DFT-PBE gives bcc Fe [Im-3m] a net magnetic moment μ of 2.16 μB per atom. When it is measured, the saturation moment per atom is 2.22 μB (magnetization).
DFT-PBE predicts that the (100) surface of TiNbO4 [I-4m2, tetragonal] (3.9 Å thick film) has a net magnetic moment μ of 0.00 μB per atom.